trigonal Ga2In2PSb3 (space group P3m1), uniaxial strain ε = +1.6% along [0001] / r2SCAN meta-GGA / energy relative to the unstrained cell 2.424 meV/atom / uniaxial stress, positive in tension 1.625 GPa
tetragonal silicon(IV) sulfide / r2SCAN meta-GGA / volume 22 Å³ per atom [measured: volume = 21.34 Å³/atom (diffraction)]